Calculated properties

At the MACE-MPA-0 (machine-learned potential) level, NpPd2Si2 [I4/mmm] (remark: not the ground state) shows a single-crystal elastic constant C44 of 64.93 GPa, a Hill-averaged Poisson ratio of 0.330, a longitudinal wave velocity of the polycrystalline aggregate of 4.532 km s⁻¹, a polycrystalline shear wave velocity of 2.283 km s⁻¹ and an elastic-constant Debye temperature TD of 295.3 K.

At the PET-MAD-S 1.6 (machine-learned potential) level, trigonal Ta2TiNb3C6 [P3m1, no. 156] shows an E_form of -0.2 eV atom⁻¹.

According to HSE, hexagonal Ba6InBiSb [P-6, no. 174] has a calculated band gap of 0.0 eV.

According to MN15-L, NiAlSn [I4mm] has a D(E) averaged from about 0.2 eV below to about 0.2 eV above EF of 0.516 states/eV per atom and an avg. Fermi velocity vF of 7.447 10⁵ m/s.

At the GGA-PBEsol level, cubic RhCoCdAl [F-43m, no. 216] shows a mass density of 9.017 g/cm3, a mean nearest-neighbour distance of 2.622 Å, a unit-cell parameter a of 6.054 Å and an avg. NN distance at the Cd site (8 neighbors) of 2.622 Å.

According to GGA-PBEsol, tetragonal InAlSe2 [I-42d, no. 122] (pressure: 0.5 GPa) has a volume of 26 Å³/atom.

According to rVV10, rhombohedral FeSnPb2O6 [R-3, no. 148] (ordering with R-3 symmetry, 0% of pairs unlike) has a calculated band gap of 0.0 eV.

At the r²SCAN level, orthorhombic V2NiRh [Cmcm, no. 63] (ε = +3% along [100], all other strain components zero) shows a D(E) averaged from about 0.2 eV below to about 0.2 eV above EF of 1.041 states/eV per atom and a σ (uniaxial, tension positive) of 7.992 GPa.

According to AK13, tetragonal CuAlSiTe4 [I-4, no. 82] (ε_biax = -1% in the (001) plane) has a calculated Eg (direct) of 1.963 eV.

According to vdW-DF3-opt1, Ag3ZrSe4 [Fmm2] has a calculated band gap of 0.0 eV.

At the PBEsol+SOC level, rhombohedral Mg2In3MnS8 [R-3m, no. 166] shows a net magnetic moment μ of 0.3 μB per atom.

At the vdW-DF-cx level, C7H4NiO2S7 [C2/c] (at 1 GPa) shows a volume of 14 Å³/atom. In the lab, C7H4NiO2S7 (C2/c) at ambient pressure shows a volume of 15.38 Å³/atom (diffraction).

At the rVV10 level, rock-salt SnTe (remark: doubtful: the gap is so narrow that the bands may be crossed or inverted) shows a calculated band gap of 0.1 eV. In experiments on SnTe (Fm-3m), the band gap is 0.2 eV.

At the DFT-LDA level, AgSb2S4 [R-3m] shows a D(E) averaged from about 0.2 eV below to about 0.2 eV above EF of 0.442 states/eV per atom.

According to r2SCAN+D3(BJ), Nb2SSeTe2 [P3m1] (P3m1 order with 8% unlike pairs) has a D(E) averaged from about 0.4 eV below to about 0.4 eV above EF of 0.674 states/eV per atom.

According to rVV10, orthorhombic CrRh5 [Cmmm, no. 65] has a net magnetic moment μ of 0.1 μB per atom.

According to PBEsol+DMFT, cubic Ti3SnO [Pm-3m, no. 221] has a largest lasting magnetic moment of any d shell in the paramagnetic regime of 0.504 Bohr magnetons, a largest instantaneous d-electron local moment of 1.687 Bohr magnetons and a m*/m_band of 1.550.

At the PET-OMAD-S (machine-learned potential) level, trigonal Al3PAs2 [P-3m1, no. 164] shows a volume of 17 Å³/atom.

According to DFT-LDA, tetragonal Zn2GeSiN4 [I-42m, no. 121] has a reciprocal of the direction-averaged inverse hole effective mass of 1.173 m_0.

According to HSE, BiCrCl6 [C2] has an average electron effective mass of 1.97 m_0.

According to r²SCAN, hexagonal ZrNi2Ge [P63/mmc, no. 194] (ε_biax = +2.4% in the (0001) plane) has a volume of 15 Å³/atom.

At the SevenNet-l3i5 (machine-learned potential) level, HfWCSi [R3m] shows an incompressibility of 191 GPa.

At the r²SCAN level, MnTiO3 [Pnma] (remark: not the ground state) shows a max. atomic spin moment ms of 4.504 Bohr magnetons. When MnTiO3 (trigonal, R-3) is measured, the ordered moment is 4.55 μB (for Mn, 4.2 K).

At the r²SCAN level, rhombohedral LaYScAlO6 [R3, no. 146] shows a reciprocal of the direction-averaged inverse hole effective mass of 1.824 m_0.

At the r²SCAN level, hexagonal CaRuO3 [P63/mmc, no. 194] shows an E_form of -1.9 eV atom⁻¹.

At the rev-vdW-DF2 level, anorpiment (As2S3) (pressure: 2 GPa) shows a volume of 22 Å³/atom. Experiment gives As2S3 (P-1) at ambient pressure a volume of 24.42 Å³/atom (diffraction).

At the DFT-LDA level, orthorhombic LaRuSi2 [Cmcm, no. 63] shows a D(E) averaged from about 0.2 eV below to about 0.2 eV above EF of 0.474 states/eV per atom.

According to GGA-PBEsol, tetragonal LiCd2ScTe4 [I-42m, no. 121] has an E_form of -0.7 eV atom⁻¹.

At the HSE level, tetragonal InAlB2As4 [I-42m, no. 121] shows a volume of 19 Å³/atom.

At the PET-MAD-S 1.6 (machine-learned potential) level, tetragonal TaNbWRu3 [P4mm, no. 99] shows an incompressibility of 213 GPa.

According to revPBE0, cubic YGaF6 [Fm-3m, no. 225] has a calculated band gap of 9.8 eV.

At the r²SCAN level, orthorhombic Li12As2BiP [Imm2, no. 44] (-3.6% [010] uniaxial strain) shows an average electron effective mass of 0.29 m_0.